DFT results

At the r2SCAN level, HfZr5AlSb2 (Amm2) shows a volume per atom of 22.1 Å³ per atom.
According to r2SCAN, Br1 K3 O1 (P4/mbm, no. 127) has a volume per atom of 27.9 Å³ per atom.
At the SevenNet-l3i5 (machine-learned potential) level, C2 S1 Si1 Ti4 (Amm2, no. 38) shows a volume per atom of 12.6 Å³ per atom.
At the SevenNet-0 (machine-learned potential) level, rhombohedral barium bismuth oxide (R-3, no. 148) shows a volume per atom of 17.2 Å³ per atom. As measured, it has a volume of 16.58 Å³/atom (diffraction).
According to r2SCAN, Sc3HfCu2 (P4/mmm) has a volume per atom of 19.0 Å³ per atom.
According to r2SCAN, Cs₂UO₄ (cesium monouranate) (I4/mmm, no. 139) has a volume per atom of 20.7 Å³ per atom.
At the PBEsol level, AgNiS2 (P63/mmc) shows a volume per atom of 16.9 Å³ per atom.
According to HSE06, Hf2 La2 O5 Se2 (I4/mmm, no. 139) has a volume per atom of 18.5 Å³ per atom.
According to r2SCAN+D3(BJ), Ag1 Ga2 Pd2 Sc1 (P-3m1, no. 164) has a volume per atom of 16.0 Å³ per atom.
According to PBEsol, Pd1 Pt3 Se3 Te5 (R3, no. 146) has a volume per atom of 22.0 Å³ per atom.
At the SevenNet-0 (machine-learned potential) level, Ge2 Nb2 Ti1 (P4/mbm, no. 127) shows a volume per atom of 17.1 Å³ per atom.
According to HSE06, ordered Ag₂CdSi₀.₅Ge₀.₅S₂Se₂ (Amm2, no. 38) has a volume per atom of 24.5 Å³ per atom.
At the r2SCAN level, As1 La1 O1 Ru1 (P4/nmm, no. 129) shows a volume per atom of 18.2 Å³ per atom.
At the HSE06+D3 level, Ca1 Mg1 P2 Se3 Te3 (P1, no. 1) shows a volume per atom of 29.2 Å³ per atom.
At the PET-OMAD-S (machine-learned potential) level, P2 Pt5 (C2/c, no. 15) shows a volume per atom of 15.2 Å³ per atom.
At the BEEF-vdW level, ordered HgGe₀.₅Si₀.₅P₂ (I-4, no. 82) shows a volume per atom of 22.7 Å³ per atom.
According to PBEsol, Ag1 As1 Ge2 P2 (Cc, no. 9) has a volume per atom of 21.7 Å³ per atom.
At the PET-OMAD-S+D3(BJ) (machine-learned potential) level, Sc2Sb2Se3Te3 (Cm) shows a volume per atom of 25.5 Å³ per atom.
According to HSE06, Pb2SnSSe2 (Imm2) has a volume per atom of 27.8 Å³ per atom.
At the HSE06 level, zinc-blende ZnPo shows a volume per atom of 32.1 Å³ per atom. In experiments on it, the volume is 31.39 Å³/atom (diffraction).
According to BEEF-vdW, AgZnHgGaS2Se2 (Cm) has a volume per atom of 25.3 Å³ per atom.
According to r2SCAN, Cu2 La1 Ni1 (P-1, no. 2) has a volume per atom of 17.0 Å³ per atom.
At the PBEsol level, paratellurite (tellurium(IV) oxide) shows a volume per atom of 14.4 Å³ per atom. As measured, TeO2 (P41212) has a volume of 14.70 Å³/atom (diffraction).
According to PET-OMat-S (machine-learned potential), Ag1 Au6 Cu1 Sn6 (R3, no. 146) has a volume per atom of 23.7 Å³ per atom.